At the BLYP level, NbNi3 in I4/mmm (at 6 GPa) shows a density of states within about 0.2 eV of the Fermi level of 0.412 states/eV per atom and a mean Fermi velocity of 4.139 10⁵ m/s.
At the r2SCAN level, TiZrN2 in P4/mmm (at 2 GPa) shows a density of states within about 0.2 eV of the Fermi level of 0.409 states/eV per atom and a mean Fermi velocity of 7.457 10⁵ m/s.
At the PBE level, rhombohedral PtTe in R-3m (ε_biax = +1.5% in the (0001) plane, all other strains zero) shows a density of states within about 0.2 eV of the Fermi level of 0.489 states/eV per atom and a mean Fermi velocity of 7.543 10⁵ m/s.
At the PBEsol level, trigonal HfTa2C3 in P-3m1 (under uniaxial strain of -1% in the [1-100] direction) shows a density of states within about 0.2 eV of the Fermi level of 0.276 states/eV per atom, an energy relative to the unstrained cell of 1.801 meV/atom and a uniaxial stress, positive in tension of -5.041 GPa.
According to r2SCAN, rhombohedral Ta4Mo2RuCo in R-3m has a density of states within about 0.2 eV of the Fermi level of 0.335 states/eV per atom, a spin polarisation near the Fermi level of 42.54 % and a largest spin moment on one atom of 1.481 μB.
At the AM05 level, hexagonal ScTe in P6_3/mmc (uniaxial strain ∥ [0001]: +3%, transverse dimensions constant) (remark: doubtful: the average over energy may be far from the value at the Fermi level itself, and can even change the other way) shows a density of states within about 0.2 eV of the Fermi level of 0.613 states/eV per atom.
At the PBEsol level, rhombohedral ZrHfGeN in R3m (under uniaxial strain of -1.5% in the [0001] direction) shows a density of states within about 0.2 eV of the Fermi level of 0.434 states/eV per atom, a mean Fermi velocity of 5.861 10⁵ m/s and a uniaxial stress, positive in tension of -2.096 GPa.
At the LDA level, AlB2-type WB2 shows a density of states within about 0.2 eV of the Fermi level of 0.448 states/eV per atom, a mean Fermi velocity of 7.521 10⁵ m/s, a shear modulus (Hill average) of 170.9 GPa, a Young's modulus (Hill average) of 441.9 GPa, an elastic constant C11 of 659.4 GPa and an elastic constant C12 of 163.2 GPa.
According to PBEsol, orthorhombic ThAu in Cmcm (ε_biax = +1.5% in the (001) plane) has a density of states within about 0.2 eV of the Fermi level of 1.060 states/eV per atom, a mean Fermi velocity of 3.364 10⁵ m/s, an energy relative to the unstrained cell of 3.853 meV/atom and a mean in-plane stress, positive in tension of 1.601 GPa.
According to r2SCAN, rhombohedral MnCo3 in R-3m (ε_biax = -1.5% in the (0001) plane) has a density of states within about 0.2 eV of the Fermi level of 0.588 states/eV per atom, a mean Fermi velocity of 4.838 10⁵ m/s, a spin polarisation near the Fermi level of -50.47 %, a largest spin moment on one atom of 3.393 μB, an energy relative to the unstrained cell of 7.073 meV/atom and a mean in-plane stress, positive in tension of -6.429 GPa. In the lab, unstrained Co0.75Mn0.25 (alloy, Fm-3m) shows an ordered moment of 0.6 μB (for Co, average moment).
According to PBEsol, TiMo in Cmmm has a density of states within about 0.2 eV of the Fermi level of 1.164 states/eV per atom, a mean Fermi velocity of 4.559 10⁵ m/s, a shear modulus (Hill average) of 45.86 GPa, a Young's modulus (Hill average) of 127.3 GPa, a Poisson's ratio (Hill average) of 0.388 and a longitudinal speed of sound in a polycrystal of 5.687 km/s.
At the PBE level, PdAuSn6Bi2 in C2 (on the lattice of NiAuSn6Bi2) shows a density of states within about 0.2 eV of the Fermi level of 0.417 states/eV per atom.
At the PBEsol level, hexagonal ZrSe in P6_3/mmc shows a density of states within about 0.2 eV of the Fermi level of 0.340 states/eV per atom and a mean Fermi velocity of 4.364 10⁵ m/s.
According to PBE+D3(BJ), TaSSe in P-6m2 has a density of states within about 0.2 eV of the Fermi level of 0.759 states/eV per atom.
At the PBE level, Zr2TiVC4 in Pmmm (+3% uniaxial strain along [100], other dimensions held) shows a density of states within about 0.2 eV of the Fermi level of 0.332 states/eV per atom, an energy relative to the unstrained cell of 13.65 meV/atom and a uniaxial stress, positive in tension of 12.53 GPa.
According to r2SCAN, orthorhombic HfTiNb2Si4 in Pmmm has a density of states within about 0.2 eV of the Fermi level of 0.473 states/eV per atom.